{"formula": "high-temperature hexagonal cesium copper trichloride", "measured": "CsCuCl3 (P6122): volume = 26.94 Å³/atom (diffraction)", "xc": "DFT-PBE", "volume [Å³ per atom]": 28.2}
{"formula": "cesium silver oxide (Cs2AgO)", "sg": "C2/m", "xc": "DFT-r2SCAN", "net moment [μB per atom]": 0.00}
{"formula": "strontium calcium manganese oxide (SrCaMnO4)", "sg": "I4mm", "xc": "r2SCAN+U", "density [g/cm³]": 4.81, "energy above competing phases [meV/atom]": 15}
{"formula": "yttrium platinum arsenide (YPtAs)", "sg": "P63/mmc", "xc": "r2SCAN+rVV10", "calculated band gap [eV]": 0.00}
{"formula": "potassium aluminum sulfate", "sg": "P-3", "measured": "KAl(SO4)2 (P321): density = 2.75 g/cm³", "xc": "r2SCAN+rVV10", "density [g/cm³]": 2.89, "energy above competing phases [meV/atom]": -35, "cohesive energy [eV/atom]": 4.91}
{"formula": "BaTcO3Cl3", "sg": "P31c", "xc": "r2SCAN+rVV10", "net moment [μB per atom]": 0.00}
{"formula": "Sb2Te3Se", "sg": "P-1", "xc": "r2SCAN+rVV10", "volume [Å³ per atom]": 31.6}
{"formula": "K2Hg3S4", "sg": "Ibam", "xc": "DFT-r2SCAN", "remark": "the crystal is unstable", "energy given off on taking up O2 [eV per molecule]": 4.79}
{"formula": "Sr2AgO2I", "sg": "R-3m", "xc": "r2SCAN+rVV10", "net moment [μB per atom]": 0.00}
{"formula": "Zr3Te4I4", "sg": "P3m1", "xc": "r2SCAN+D4", "calculated excess of a free layer's least direct gap over its band gap [eV]": 0.00, "depth of a free layer's highest filled level below the vacuum's [eV]": 5.50, "step in the vacuum level across a free layer [eV]": 0.24, "calculated excess of a free layer's band gap over the crystal's [eV]": 0.06, "net moment of a free layer [μB per nm²]": 0}
{"formula": "NaMnF4", "sg": "I-42m", "xc": "r2SCAN+U+rVV10", "density [g/cm³]": 3.54, "energy above competing phases [meV/atom]": 26}
{"formula": "Ti4NH3", "sg": "Cmmm", "xc": "DFT-r2SCAN", "density [g/cm³]": 4.69, "energy above competing phases [meV/atom]": 64, "cohesive energy [eV/atom]": 4.61, "states at Fermi level [per eV per atom]": 0.70}
{"formula": "thallium gold sulfide (TlAuS2)", "sg": "P21/c", "xc": "r2SCAN+rVV10", "net moment [μB per atom]": 0.00}
{"formula": "cesium thallium iodide (CsTl4I5)", "sg": "Cmmm", "xc": "r2SCAN+rVV10", "volume [Å³ per atom]": 40.3}
{"formula": "Sc2Fe2Ir4B", "sg": "P4/mmm", "xc": "DFT-r2SCAN", "energy of formation [eV per atom]": -0.53}
{"formula": "Y2MnCrO6", "sg": "P21/c", "xc": "r2SCAN+U", "energy of formation [eV per atom]": -3.11}